According to SevenNet-0 (machine-learned potential), fluorite-type CuAl2 (space group Fm-3m) has a volume of 16.0 Å³ per atom. Measurements on CuAl2 (I4/mcm) find a volume of 14.96 Å³/atom (diffraction).